First-principles data

- NbSnSe4, nanosheet: DFT-PBEsol work function 5.36 eV
- GeO (germanium monoxide) (space group #36), at 2 GPa: GLLB-SC hole mass (harmonic mean over directions) 1.214 m_e
- Mg3ZnS4 (space group Pm-3m): DFT-PBEsol bulk modulus 83 GPa
- Ta4BC (space group P4/mcc): optB88-vdW (remark: doubtful: it includes the strain energy of another functional's geometry) formation energy -0.37 eV/atom
- ZrS3 (zirconium trisulfide) (space group #11), -1% biaxial strain in the (001) plane: DFT (LDA) volume 19.3 Å³/atom
- In2NAs (space group #156), -1% biaxial strain in the (10-10) plane: PET-OMAD-S (machine-learned potential) energy relative to the unstrained cell 1.649 meV/atom, mean in-plane stress, positive in tension -1.229 GPa
- alpha-manganese dioxide, spins ferromagnetic: DFT-r2SCAN magnetic moment 1.00 μB/atom
- AgInS2 (silver indium sulfide) (space group #122), on the lattice of AgGaS2: HSE06@PBE calculated smallest direct gap 1.571 eV [measured: unstrained AgInS2 (chalcopyrite, I-42d): band gap 1.9 eV (direct, at unspecified low temperature, electroreflectance)]
- CsO3Cl (space group Pnma): DFT-PBEsol volume 22.1 Å³/atom [measured: CsO3Cl (R3m): volume 19.67 Å³/atom (298 K, diffraction)]
- NbTi3O8 (space group #166), at 2.5 GPa: DFT-PBEsol (remark: doubtful: the average over energy may be far from the value at the Fermi level itself, and can even change the other way) density of states within about 0.4 eV of the Fermi level 0.401 states/eV per atom
- Rb2NaFeF6 (space group #225): DFT-HSE06 largest spin moment on one atom 4.344 μB
- TaRuCoAl (space group P4mm): PET-OMat-S (machine-learned potential) bulk modulus 200 GPa
- Sb2Se3 (antimony selenide) (space group #62), +3% uniaxial strain along [010]: DFT (LDA) hole mass (harmonic mean over directions) 0.347 m_e
- hexagonal close-packed aluminum, -2.4% biaxial strain in the (0001) plane, other dimensions held: DFT-PBE lowest optical phonon at the zone centre (negative if imaginary) 147.2 cm⁻¹
- Hf2Nb2CrN5 (space group I4/mmm), +1.2% biaxial strain in the (001) plane: PET-OMat-S (machine-learned potential) volume 11.2 Å³/atom
- CoAgCuAl (space group #119), +2% biaxial strain in the (001) plane, other dimensions held: DFT-PBE magnetic moment 0.00 μB/atom